DFT results

With r2SCAN, we obtain for cubic perovskite BaFeO<sub>3</sub> (at 6 GPa) a lattice constant a of 3.894 Å, a density of 6.785 g/cm³, a mean distance to the nearest neighbour of 2.108 Å, a shortest distance from Ba to its first shell of neighbours of 2.753 Å, a longest distance from Ba to its first shell of neighbours of 2.753 Å and a change in volume of -3.446 %. In experiments on BaFeO3 (cubic perovskite, Pm-3m) at ambient pressure, a = 3.97 Å (powder). In experiments on BaFeO3 (perovskite type) at ambient pressure, the density is 6.303 g/cm³ (X-ray cell volume).

Calculations on cotunnite-type lead(II) bromide (Pnma) (at 4 GPa) with r2SCAN yield a lattice constant a of 7.729 Å, a lattice constant b of 4.645 Å, a lattice constant c of 9.302 Å, a density of 7.300 g/cm³, a mean distance to the nearest neighbour of 2.997 Å and a shortest distance from Pb to its first shell of neighbours of 2.990 Å. Experimentally, PbBr2 (Pnma) has a = 8.068, b = 4.767, c = 9.466 Å (on the paper's own axes). Experimentally, PbBr2 (Pnma) at ambient pressure has a density of 6.68 g/cm³.

Calculations on PtCo<sub>3</sub>Ge<sub>2</sub> (P4mm) with PBEsol yield a lattice constant a of 3.592 Å, a lattice constant c of 5.939 Å, a density of 11.21 g/cm³, a mean distance to the nearest neighbour of 2.358 Å and a mean distance from Co to its 9 nearest neighbours of 2.509 Å.

With r2SCAN, we obtain for Mg<sub>2</sub>SiO<sub>4</sub> (magnesium orthosilicate) (Cmc2<sub>1</sub>) (+1.2% biaxial strain in the (001) plane) a lattice constant a of 2.798 Å, a lattice constant b of 9.489 Å, a lattice constant c of 9.306 Å, a density of 3.783 g/cm³, a mean distance to the nearest neighbour of 1.851 Å and a shortest distance from Mg to its first shell of neighbours of 2.005 Å. When unstrained Mg2SiO4 (olivine, Pnma) is measured, the density is 3.22 g/cm³.

With r2SCAN, we obtain for BaMoAsO<sub>6</sub> (P312) a lattice constant a of 5.158 Å, a lattice constant c of 5.673 Å, a density of 5.135 g/cm³ and a mean distance to the nearest neighbour of 1.959 Å.

Calculations on Cu₂ZnGeS₃Te (Cm) with r2SCAN yield a lattice constant a of 7.785 Å, a lattice constant b of 7.657 Å, a lattice constant c of 6.695 Å, a density of 4.960 g/cm³, a mean distance to the nearest neighbour of 2.326 Å and a β of the conventional cell of 124.9 °.

With r2SCAN, we obtain for Hg<sub>2</sub>MnZnS<sub>2</sub>Se<sub>2</sub> (P1) (+1.5% biaxial strain in the (001) plane) a lattice constant a of 4.170 Å, a lattice constant b of 7.246 Å, a lattice constant c of 7.819 Å, a density of 6.131 g/cm³, a mean distance to the nearest neighbour of 2.477 Å and a shortest distance from Zn to its first shell of neighbours of 2.383 Å.

With r2SCAN, we obtain for La<sub>2</sub>TiNbGe<sub>2</sub> (P-4m2) (+2% biaxial strain in the (001) plane) a lattice constant a of 4.187 Å, a lattice constant c of 8.229 Å, a density of 6.491 g/cm³, a mean distance to the nearest neighbour of 2.884 Å, a shortest distance from Nb to its first shell of neighbours of 2.761 Å and a longest distance from Nb to its first shell of neighbours of 2.961 Å.

With r2SCAN+D3(BJ), we obtain for AlOCl (aluminium oxychloride) (Pmmn) a lattice constant a of 3.134 Å, a lattice constant b of 3.610 Å, a lattice constant c of 7.757 Å, a density of 2.968 g/cm³ and a mean distance to the nearest neighbour of 2.000 Å. Experiment gives it a = 3.61, b = 3.62, c = 7.67 Å (diffraction, on the paper's own axes) and a density of 2.6 g/cm³ (powder, X-ray density, X-ray diffraction).

Calculations on PdAuIn<sub>2</sub> (P-3m1) with r2SCAN yield a lattice constant a of 4.222 Å, a lattice constant c of 5.501 Å, a density of 10.42 g/cm³, a mean distance to the nearest neighbour of 2.755 Å and a mean distance from Au to its 8 nearest neighbours of 2.818 Å.

With r2SCAN, we obtain for Ni<sub>5</sub>Sn (Cmmm) a lattice constant a of 3.678 Å, a lattice constant b of 10.59 Å, a lattice constant c of 3.642 Å, a density of 9.649 g/cm³, a mean distance to the nearest neighbour of 2.484 Å and a mean distance from Sn to its 12 nearest neighbours of 2.593 Å.

Calculations on BaSrS2O8 (R-3) with HSE06 yield a lattice constant a of 5.163 Å, a lattice constant c of 23.19 Å, a density of 3.880 g/cm³, a mean distance to the nearest neighbour of 1.686 Å, a shortest distance from Ba to its first shell of neighbours of 2.934 Å and a longest distance from Ba to its first shell of neighbours of 3.003 Å.

Calculations on RbCdIrBr<sub>4</sub>Cl<sub>2</sub> (C2) (+3.6% biaxial strain in the (100) plane) with r2SCAN yield a lattice constant a of 6.469 Å, a lattice constant b of 12.28 Å, a lattice constant c of 7.799 Å, a density of 4.244 g/cm³, a mean distance to the nearest neighbour of 2.561 Å and a shortest distance from Rb to its first shell of neighbours of 3.243 Å.

Calculations on rhombohedral Al4C3 (R-3m) with r2SCAN yield a lattice constant a of 3.337 Å, a lattice constant c of 24.95 Å, a density of 2.981 g/cm³, a mean distance to the nearest neighbour of 1.962 Å, a shortest distance from Al to its first shell of neighbours of 1.914 Å and a longest distance from Al to its first shell of neighbours of 2.161 Å. In experiments on Al4C3 (R-3m), a = 3.338, c = 25.002 Å (powder X-ray diffraction) and the density is 2.99 g/cm³ (theoretical density).

Calculations on TiS (titanium monosulfide) (P-6m2) with r2SCAN yield a lattice constant a of 3.266 Å, a lattice constant c of 3.211 Å, a density of 4.473 g/cm³, a mean distance to the nearest neighbour of 2.477 Å, a shortest distance from S to its first shell of neighbours of 2.477 Å and a longest distance from S to its first shell of neighbours of 2.477 Å. Measurements on TiS (P-6m2) find a = 3.287, c = 3.21 Å (powder). Measurements on TiS (hexagonal, P63/mmc) find a density of 4.46 g/cm³ (theoretical density).

With r2SCAN, we obtain for CdHg3STe3 (Amm2) (+1.6% biaxial strain in the (001) plane) a lattice constant a of 4.597 Å, a lattice constant b of 9.215 Å, a lattice constant c of 12.51 Å, a density of 7.074 g/cm³, a mean distance to the nearest neighbour of 2.716 Å and a shortest distance from S to its first shell of neighbours of 2.624 Å.

Calculations on Sr2HgO2Cl2 (C2/m) (-0.5% biaxial strain in the (001) plane) with r2SCAN (remark: doubtful: two programs disagree under PBEsol) yield a lattice constant a of 11.86 Å, a shortest distance from Hg to its first shell of neighbours of 1.985 Å and a longest distance from Hg to its first shell of neighbours of 1.985 Å.

Calculations on Li<sub>2</sub>BaMg<sub>2</sub>Si<sub>2</sub> (R-3m) with PBEsol yield a lattice constant a of 4.532 Å, a lattice constant c of 25.87 Å, a density of 2.772 g/cm³ and a mean distance to the nearest neighbour of 2.791 Å. When it is measured, a = 4.578, c = 26.052 Å (293 K, diffraction).

With r2SCAN, we obtain for Cs<sub>2</sub>AgAuTe<sub>2</sub> (P-6m2) (+1% uniaxial strain along [0001]) a lattice constant a of 4.792 Å, a lattice constant c of 11.36 Å, a density of 6.074 g/cm³, a mean distance to the nearest neighbour of 3.165 Å, a shortest distance from Te to its first shell of neighbours of 2.766 Å and a longest distance from Te to its first shell of neighbours of 2.766 Å.

With r2SCAN, we obtain for Cs<sub>3</sub>Ag<sub>2</sub>Cl<sub>2</sub>Br<sub>3</sub> (I4/mmm) a lattice constant a of 5.162 Å, a lattice constant c of 28.09 Å, a density of 4.104 g/cm³, a mean distance to the nearest neighbour of 3.056 Å, a shortest distance from Br to its first shell of neighbours of 2.647 Å and a longest distance from Br to its first shell of neighbours of 3.999 Å.

Calculations on Sr<sub>2</sub>CuO<sub>4</sub> (I4/mmm) (at 8 GPa) with r2SCAN yield a lattice constant a of 3.774 Å, a lattice constant c of 12.04 Å, a density of 5.865 g/cm³, a mean distance to the nearest neighbour of 2.040 Å, a shortest distance from O to its first shell of neighbours of 1.887 Å and a longest distance from O to its first shell of neighbours of 1.894 Å. In the lab, Sr2CuO4 (I4/mmm) at ambient pressure shows a = 3.795, c = 12.507 Å (oxygen content 4-δ).

Calculations on TiNbZn<sub>2</sub> (P4/mmm) with r2SCAN yield a lattice constant a of 3.982 Å, a lattice constant c of 3.903 Å, a density of 7.287 g/cm³ and a mean distance to the nearest neighbour of 2.788 Å.

Calculations on 1T-NbSe2 (P-3m1) (at 8 GPa) with rVV10 yield a lattice constant a of 3.415 Å, a lattice constant c of 5.948 Å, a density of 6.935 g/cm³, a mean distance to the nearest neighbour of 2.601 Å, a shortest distance from Nb to its first shell of neighbours of 2.601 Å and a longest distance from Nb to its first shell of neighbours of 2.601 Å. Experimentally, NbSe2 (4H) at ambient pressure has a density of 6.46 g/cm³. Experimentally, NbSe2 (CdI2 type, P-3m1) at ambient pressure has a = 3.53, c = 6.29 Å (listed with 1050 C).

Calculations on wurtzite beryllium sulfide (P6<sub>3</sub>mc) (+1.5% biaxial strain in the (11-20) plane) with r2SCAN yield a lattice constant a of 3.470 Å, a lattice constant c of 5.751 Å, a density of 2.299 g/cm³, a mean distance to the nearest neighbour of 2.116 Å, a shortest distance from Be to its first shell of neighbours of 2.116 Å and a longest distance from Be to its first shell of neighbours of 2.147 Å. As measured, unstrained BeS (cubic, F-43m) has a density of 2.36 g/cm³ (298 K).